Computed values

Task: estimate the HSE06 result for proustite silver thioarsenite.
Answer: calculated min. direct gap 2.48 eV
Experiment gives Ag3AsS3 (R3c) a smallest direct gap of 2.17 eV (optical absorption).

Task: estimate the r2SCAN result for K$_2$Tl$_4$(CO$_3$)$_3$ (space group Cm).
Answer: V/N 19.1 Å3/atom

Task: estimate the r2SCAN result for ZrTaS3 (space group P6322).
Answer: incompressibility 100 GPa

Task: estimate the r2SCAN result for Ag$_4$WO$_4$ (space group F-43m).
Answer: calculated min. direct gap 2.74 eV

Q: What does r2SCAN give for NbSiSe (space group P4/nmm)?
A: The formation energy is -0.75 eV atom⁻¹.

Q: What does PBE give for Rb$_2$PtAs$_2$ (space group Cmmm)?
A: The net magnetic moment μ is 0.00 μB per atom.

Task: estimate the r2SCAN+rVV10 result for CsFeO$_2$ (space group C2/c).
Answer: maximum on-site magnetic moment 3.37 μ_B, magnetization 0.00 T and energy by which FM order is favored over the best competing order -351.3 meV per magnetic atom
In experiments on CsFeO2 (Pbca), the ordered moment is 3.9 μB (for Fe, neutron powder diffraction).

Q: What does r2SCAN+U+rVV10 give for Fr$_2$MnF$_5$ (space group Cmc2$_1$)?
A: The formation energy is -2.95 eV atom⁻¹.

Task: estimate the r2SCAN result for Zr3Cu4Si4 (space group Immm).
Answer: net magnetic moment μ 0.00 μB per atom

Task: estimate the r2SCAN result for Co$_3$RuBe$_4$ (space group Fmm2).
Answer: mass per unit volume 6.93 g/cm3, decomposition energy (negative if stable) 76 meV per atom, cohesive energy 4.63 eV atom⁻¹ and DOS at E$_F$ 0.60 per eV per atom

Task: estimate the PBEsol, Reuss's bound at 300 K result for LiLaB$_2$O$_5$ (space group C222$_1$).
Answer: PBEsol Reuss bulk modulus K$_R$ at 300 K 73 GPa

Q: What does r2SCAN give for Ni$_6$BP$_2$ (space group P-6)?
A: The V/N is 10.1 Å3/atom.

Q: What does HSE06 give for BaAg$_2$GeSe$_4$ (space group I222)?
A: The calculated band gap is 0.92 eV.
Measurements on BaAg2GeSe4 (I222) find a band gap of 1.57 eV (298 K, diffuse reflectance).

Task: estimate the PBE result for Be2MnF6 (space group I-42m).
Answer: net magnetic moment μ 0.00 μB per atom

Task: estimate the r2SCAN+rVV10 result for BaCuTeF (space group P4/nmm).
Answer: mass per unit volume 6.40 g/cm3, decomposition energy (negative if stable) -13 meV per atom and cohesive energy 4.60 eV atom⁻¹

Task: estimate the PBE result for La$_2$Cu$_2$Ag (space group P4/mbm).
Answer: mass per unit volume 7.18 g/cm3, decomposition energy (negative if stable) 23 meV per atom, cohesive energy 3.82 eV atom⁻¹ and DOS at E$_F$ 0.82 per eV per atom

Task: estimate the r2SCAN result for Cs2TiI4Cl2 (space group I4/mmm, #139).
Answer: ε$_{elec}$ from r2SCAN 4.38

Q: What does r2SCAN give for LuMgBC$_2$ (space group P4/nmm)?
A: The mass per unit volume is 5.61 g/cm3, the decomposition energy (negative if stable) is 121 meV per atom, the cohesive energy is 5.76 eV atom⁻¹ and the DOS at E$_F$ is 0.02 per eV per atom.

Q: What does a test of r2SCAN's magnetic order (no splitting calculated) give for CuZnGeO$_4$ (space group Pccm)?
A: The mean altermagnetic spin-splitting energy calculated with the HSE06 hybrid functional is 0.000 eV.

Q: What does r2SCAN give for zinc metagermanate (space group Pnma)?
A: The net magnetic moment μ is 0.00 μB per atom.

Q: What does PBEsol with Hubbard-I f levels give for skutterudite CeRu4Sb12?
A: The calculated Hubbard-I band gap, where it vanishes or is determined by a 4f level is 0.0 eV.

Q: What does r2SCAN give for the (112) surface of TaVSi (space group P4/nmm)?
A: The surface energy γ is 2.76 J/m^2.

Task: estimate the HSE06 result for Tl$_2$OF$_2$ (space group Pnma).
Answer: calculated band gap 2.42 eV

Q: What does PBE0 give for Mn$_2$FeAsO$_6$ (space group R3)?
A: The calculated min. direct gap is 3.35 eV and the mass per unit volume is 5.31 g/cm3.